Calculated properties

Task: estimate the MACE-MPA-0 (machine-learned potential) result for MgMnCr4Se8 (F-43m).
Answer: bulk modulus K 64 GPa

Q: What does LDA give for P2Se (P21/m) (+1.5% biaxial strain in the (001) plane)?
A: The energy difference ΔE with respect to the unstrained lattice is 3.505 meV/atom and the average in-plane stress (tensile positive) is 1.998 GPa.

Q: What does sX-LDA give for RbLaSnBr$_{6}$ (P312, No. 149) (biaxially strained by -1% in the (11$\bar{2}$0) plane)?
A: The theoretical band-gap energy is 3.92 eV.

Task: estimate the GW (G0W0@HSE06) result for MgSe (P4$_{2}$/mnm, No. 136) (biaxially strained by -0.8% in the (100) plane).
Answer: theoretical band-gap energy 4.60 eV
When unstrained MgSe (zinc blende, F-43m) is measured, the band gap is 4.05 eV (300 K).

Q: What does MACE-MPA-0 (machine-learned potential) give for ZrMoW$_{2}$N$_{2}$ (Amm2, No. 38)?
A: The ΔH$_{f}$ is -0.41 eV per atom.

Q: What does MEAM (force field) give for isoferroplatinum (FePt$_{3}$) (biaxially strained by -1.6% in the (001) plane) (remark: not the ground state)?
A: The lowest Γ-point phonon frequency excluding acoustic modes (imaginary reported as negative) is 119.4 cm⁻¹.

Task: estimate the r²SCAN result for ordered Cd$_{0.5}$Mg$_{0.5}$S$_{0.75}$Se$_{0.25}$ (Pmm2, No. 25).
Answer: longest center-to-vertex distance in the Se coordination polyhedron 2.633 Å

Q: What does r²SCAN give for CaZnSi (P6$_{3}$/mmc, No. 194)?
A: The ΔH$_{f}$ is -0.53 eV per atom.

Task: estimate the SCAN+rVV10 result for GaAl$_{2}$N$_{3}$ (Imm2, No. 44).
Answer: volume 10.7 A^3/atom

Q: What does GGA-PBEsol give for Co$_{2}$NiGe$_{3}$ (C2/m, No. 12)?
A: The first-shell ⟨d⟩ at the Ge site is 2.687 Å.

Task: estimate the PET-OMat-S (machine-learned potential) result for ZnAu (R$\bar{3}$m, No. 166) (superlattice, 4/4 stacking).
Answer: volume 16.7 A^3/atom
Experiment gives ZnAu (Pm-3m) a volume of 15.48 Å³/atom (diffraction).

Task: estimate the r²SCAN result for SbGa3NAs3 (Pm).
Answer: D(E) averaged from about 0.2 eV below to about 0.2 eV above E$_{F}$ 0.105 states/eV per atom

Q: What does r2SCAN+D3(BJ) give for ordered AlTe$_{0.5}$S$_{0.5}$ (C2/m, No. 12)?
A: The volume is 26.6 A^3/atom.

Q: What does GGA-PBEsol give for MgZr$_{3}$N (Pmmm, No. 47) (at 8 GPa)?
A: The D(E) averaged from about 0.2 eV below to about 0.2 eV above E$_{F}$ is 0.605 states/eV per atom.

Q: What does r²SCAN give for ScSe (F$\bar{4}$3m, No. 216)?
A: The crystal density is 3.774 g/cm³, the mean nearest-neighbour distance is 2.607 Å, the lattice constant a is 6.020 Å and the closest interatomic contact involving scandium is 2.607 Å.

Q: What does HSE give for YRhPtZn (F-43m)?
A: The D(E) averaged from about 0.2 eV below to about 0.2 eV above E$_{F}$ is 0.396 states/eV per atom and the average v$_{F}$ is 4.803 10⁵ m/s.

Q: What does HSE give for ordered Ga$_{0.75}$Al$_{0.25}$Sb$_{0.25}$As$_{0.75}$ (Amm2, No. 38)?
A: The volume is 24.4 A^3/atom.

Q: What does r²SCAN give for ZrPtCoAl (F$\bar{4}$3m, No. 216) (remark: not the ground state)?
A: The crystal density is 9.870 g/cm³, the mean nearest-neighbour distance is 2.730 Å, the lattice constant a is 6.304 Å and the average Pt-site bond length (8 nearest neighbors) is 2.730 Å.

Task: estimate the BLYP result for LuIrF$_{6}$ (R$\bar{3}$, No. 148).
Answer: polycrystalline shear modulus in the Voigt-Reuss-Hill approximation 21.24 GPa, modulus of elasticity (Hill average) 50.26 GPa, C11 47.54 GPa, C12 0.74 GPa and C13 25.87 GPa

Task: estimate the optB88-vdW result for ordered BaSe$_{0.25}$S$_{0.5}$Te$_{0.25}$ (Pmmm, No. 47) (remark: without LO-TO splitting).
Answer: highest-frequency Γ mode without LO–TO splitting 197 cm⁻¹

Task: estimate the PBEsol+SOC result for Sc$_{3}$Si (P6$_{3}$/mmc, No. 194).
Answer: D(E) averaged from about 0.2 eV below to about 0.2 eV above E$_{F}$ 1.534 states/eV per atom

Q: What does PBEsol+D3(BJ) give for CaO (Cmcm, No. 63)?
A: The total energy with respect to the NaCl-type structure is 117.1 meV/atom.

Task: estimate the LDA result for stannite-type Cu2HgSnTe4.
Answer: ΔH$_{f}$ -0.11 eV per atom

Q: What does r²SCAN give for V$_{2}$RuNiSn$_{2}$ (I$\bar{4}$2d, No. 122) (same cell size and shape as Ta$_{2}$RuNiSn$_{2}$)?
A: The theoretical minimum vertical band gap is 0.503 eV.

Q: What does GGA-PBEsol give for NbMo5PtCu (Pmm2)?
A: The bulk modulus K is 258 GPa.

Q: What does AM05 give for Zr$_{2}$FeAl$_{3}$ (R$\bar{3}$m, No. 166)?
A: The D(E) averaged from about 0.4 eV below to about 0.4 eV above E$_{F}$ is 0.975 states/eV per atom, the spin polarisation in the vicinity of the Fermi level is -10.48 % and the largest on-site spin moment is 1.705 μ_B.

Task: estimate the PET-OMAD-S (machine-learned potential) result for BaSr2CaSe4 (Cmmm) (-0.75% biaxial strain in the (010) plane).
Answer: energy difference ΔE with respect to the unstrained lattice 1.228 meV/atom and average in-plane stress (tensile positive) -0.887 GPa

Task: estimate the sX-LDA result for PNO (P$\bar{4}$, No. 81).
Answer: theoretical minimum vertical band gap 5.645 eV

Q: What does rev-vdW-DF2 give for 1T-PdTe$_{2}$?
A: The volume is 25.8 A^3/atom.
In experiments on it, the volume is 23.90 Å³/atom (113 K, diffraction).

Task: estimate the MACE-MPA-0+D3(BJ) (machine-learned potential) result for Cs2NaNbSe4 (I-42m).
Answer: volume 33.9 A^3/atom

Q: What does HSE give for YAgAu2 (P4/mmm)?
A: The ΔH$_{f}$ is -0.45 eV per atom.

Task: estimate the MS-B86bl result for ordered Sc$_{0.5}$In$_{0.5}$N (P3m1, No. 156) (uniaxially strained by -1.5% along [1$\bar{1}$00]).
Answer: energy difference ΔE with respect to the unstrained lattice 1.288 meV/atom and stress along the uniaxial loading direction (positive for tension) -1.701 GPa